## wurtzite SiC, under +2.4% shear between [11-20] and [1-100]
PBEsol results
remark: without LO-TO splitting
highest-frequency Γ mode without LO–TO splitting: 829 cm-1
measured: unstrained SiC (3-layer polytype, F-43m): highest zone-centre phonon 795 cm⁻¹ (Raman)

## CrMo3Ru2 (No. 166), (11-20) biaxial strain, ε = -2.4%
TM results
volume: 14.2 Å^3/atom

## TiPtPd2 (Cmcm), on the lattice of TiPtNi2
PBEsol results
electron-phonon resistivity at 300 K: 16.9 μΩ-cm

## ZrTi3C4 (No. 221)
r2SCAN results
e-ph coupling constant: 0.232
conduction-electron mean free path at 300 K: 16.23 nm

## SrMgO2 (No. 152)
LDA results
mean clamped-ion dielectric constant: 3.385
long-wavelength index of refraction (isotropic average): 1.840
birefringence (ne − no): 0.013

## Ca4PbTe5 (No. 139), P = 0.5 GPa
r2SCAN results
computed Eg: 1.60 eV

## Ca3Ag2 (No. 71)
AM05 results
volume: 28.4 Å^3/atom

## Sc2AuIn (P4/mmm)
HSE06 results
volume: 21.0 Å^3/atom

## TaNbPt2 (No. 12)
PBEsol results
remark: without LO-TO splitting
highest-frequency Γ mode without LO–TO splitting: 232 cm-1

## YRu2P2 (I4/mmm)
MACE-MPA-0 (machine-learned potential) results
softest optical mode frequency at q = 0 (negative if unstable): 110.8 cm-1

## Zn7S3Te4 (Imm2)
rVV10 results
remark: doubtful: it includes the strain energy of another functional's geometry
E_f: -0.58 eV atom⁻¹

## Pb4GeSe2Te3 (R3m)
GFN1-xTB (tight binding) results
volume: 27.4 Å^3/atom

## Al2SiTe (No. 122)
LDA results
remark: without LO-TO splitting
highest-frequency Γ mode without LO–TO splitting: 470 cm-1

## MgGe3O4 (No. 107)
r²SCAN+rVV10 results
maximum zone-centre vibrational frequency of the computational cell: 646.9 cm-1

## EuAgSeF (No. 129), uniaxial strain ε = +3% along [110]
r²SCAN+SOC results
computed Eg: 0.00 eV
measured: unstrained EuAgSeF (P4/nmm): band gap 2.11 eV (powder, diffuse reflectance spectroscopy)

## Ba4Li3AgAs4 (No. 44)
PBEsol results
polycrystalline transverse sound velocity: 2.416 km/s
elastic-constant Debye temperature TD: 267.2 K

## Sc2AgGa (P4/mmm)
PET-OMAD-S (machine-learned potential) results
polycrystalline shear modulus in the Voigt-Reuss-Hill approximation: 34.24 GPa
E_Hill: 90.39 GPa
elastic stiffness constant C11: 145.5 GPa
elastic stiffness constant C12: 30.73 GPa
elastic stiffness constant C13: 72.62 GPa
elastic stiffness constant C33: 110.9 GPa

## MoPd2 (No. 139)
optB86b-vdW results
remark: doubtful: it includes the strain energy of another functional's geometry
E_f: 0.04 eV atom⁻¹

## ZnIn2Te4 (No. 160)
SevenNet-l3i5+D3(BJ) (machine-learned potential) results
volume: 32.4 Å^3/atom

## Mg3Cd3Se5Te (No. 156), uniaxial strain ε = -2.4% along [0001]
PBEsol results
volume: 27.9 Å^3/atom

## BaAuIn2Si (No. 107)
MS2 results
computed Eg: 0.00 eV

## Sr3Al2As3P (No. 5), +2.4% axial strain along [100] at fixed cross-section
r2SCAN results
remark: without LO-TO splitting
highest-frequency Γ mode without LO–TO splitting: 384 cm-1

## Sc2CoAg (No. 123), P = 3 GPa
LDA results
volume: 15.9 Å^3/atom

## TaV2MoSe6 (R3), at 5 GPa
r2SCAN results
remark: doubtful
lattice constant a: 6.271 Å
c-axis length: 17.40 Å
mass density: 7.168 g/cm3
mean NN distance: 2.524 Å
average of the 4 shortest interatomic distances from the Se site: 2.550 Å